Calculated properties

- Sc4PS4 in I4/m, #87: HSE06 mean atomic volume 19.7 A^3/atom
- Y3Zn2Ga in C2/m: PBEsol mean atomic volume 21.9 A^3/atom
- Ga4AlP5 in I-4m2: PET-OMAD-S (machine-learned potential) mean atomic volume 20.2 A^3/atom
- CaAg2In in Fm-3m, #225: r2SCAN-L mean atomic volume 21.8 A^3/atom
- LiRbHgTe in F-43m, #216: WC mean atomic volume 30.4 A^3/atom
- BaZn3In in I4mm, #107: optB88-vdW mean atomic volume 23.9 A^3/atom
- Nb3W2Mo in P2/m, #10, under uniaxial strain of +2.25% in the [001] direction: PET-OMat-S (machine-learned potential) mean atomic volume 17.2 A^3/atom
- Lu2BiTe in R-3m, #166: PBEsol mean atomic volume 27.6 A^3/atom
- K2NaAsBr2Cl4 in I4/mmm, #139: r2SCAN+rVV10 mean atomic volume 28.4 A^3/atom
- CaCrMnP2 in I-4m2, #119: PET-OMat-S (machine-learned potential) mean atomic volume 15.8 A^3/atom
- ordered Mg0.75Cd0.25Te0.75S0.25 in R3m, #160: LDA mean atomic volume 30.1 A^3/atom
- SrMg3S4 in P4/mmm: PET-OMAD-S (machine-learned potential) mean atomic volume 20.1 A^3/atom
- MgB2C2 in Pnnm, #58: CHGNet 0.3.0 (machine-learned potential) mean atomic volume 9.4 A^3/atom
- ordered Ca2MgSb1.5As0.5 in Cm, #8: WC mean atomic volume 28.5 A^3/atom
- In2Al5P3Sb4 in R3m: r2SCAN50 mean atomic volume 26.1 A^3/atom
- Zr4SiGe in I422: TM mean atomic volume 19.4 A^3/atom
- Nb2S in P4/nmm, #129, under uniaxial strain of +3% in the [110] direction: GFN1-xTB (tight binding) (remark: doubtful: it relaxed to a cell whose proportions differ from the given one's by over 8%) mean atomic volume 17.2 A^3/atom
- HfV2S4Se2 in P-3m1, #164: r2SCAN+rVV10 mean atomic volume 20.3 A^3/atom
- ZrPd3Au2 in Cmmm, #65, biaxial ε∥ = +1%, (001) plane: PBEsol mean atomic volume 16.2 A^3/atom
- CoSi2 in I4/mcm, #140: PET-OMat-S (machine-learned potential) mean atomic volume 12.2 A^3/atom [experiment: CoSi2 (Fm-3m): volume = 12.87 Å³/atom (diffraction)]
- Ba5Bi2O2 in P4/mmm, #123: MACE-MPA-0 (machine-learned potential) mean atomic volume 35.5 A^3/atom
- ordered In0.75Al0.25Sb in R3m, #160: HSE06 mean atomic volume 33.6 A^3/atom
- Nb6Pt3Cu2Ni in C2/m, #12: r2SCAN+rVV10 mean atomic volume 15.3 A^3/atom
- YSc6InN8 in Cmmm, #65: HSE06 mean atomic volume 11.9 A^3/atom